Crystal; Symmetry; System; Functional; Remark; Result; measured
ordered In0.6Al0.4As0.6Sb0.4; Imm2; -; r2SCAN+D3(BJ)-ATM; -; volume 28 Å³ per atom; -
InGaZnO4; Cmcm; Mg substituting for In, 1 in 4; B3LYP; -; "calculated widest gap near the Fermi level 2.250 eV; calculated gap between filled and empty levels 0.000 eV; largest spin moment on one atom 0.187 μB"; undoped InGaZnO4 (R-3m): band gap 3.27 eV (powder, optical gap)
ordered MnClBr0.5I0.5; Cm; -; r2SCAN+rVV10; -; "lattice constant a 6.661 Å; lattice constant b 3.839 Å; lattice constant c 12.47 Å"; -
MgScS2; R-3m; neutral point defect V_Mg, 28-atom cell, from the pure elements; HSE06 hybrid DFT; doubtful: it includes the strain energy of another functional's geometry; formation energy -0.7 eV; -
AgNi2GaF8; Cmmm; -; SevenNet-0 (machine-learned potential); -; volume 13 Å³ per atom; -
Fr2NaTlCl6; Fm-3m; neutral Tl-on-Fr antisite, 40-atom cell; HSE06 hybrid DFT; doubtful; calculated widest gap near the Fermi level 3.105 eV; -
HfCoAl2; Cmcm; (001) surface, 9.9 Å film; mBEEF; -; density of states within about 0.2 eV of the Fermi level 0.455 states/eV per atom; -
LiMnPO4; Cmcm; neutral point defect V_P, 28-atom cell; r2SCAN meta-GGA; not the ground state; "net spin moment of the cell 15 μB; largest spin moment on one atom 3.335 μB"; -
CsAuF6; R-3m; (11-20) surface, 16.1 Å film; vdW-DF3-opt1; -; electron affinity 6.4 eV; -
ordered Ge0.5625Si0.4375; R3m; -; LAK; -; "calculated widest gap near the Fermi level 0.906 eV; calculated gap between filled and empty levels 0.906 eV"; -
AgCuIn4; P4/mmm; -; HSE06 hybrid DFT; -; volume 23 Å³ per atom; -
Ba3Ta2CrO9; P-3m1; -; HSE06 hybrid DFT; -; calculated band gap 0.0 eV; -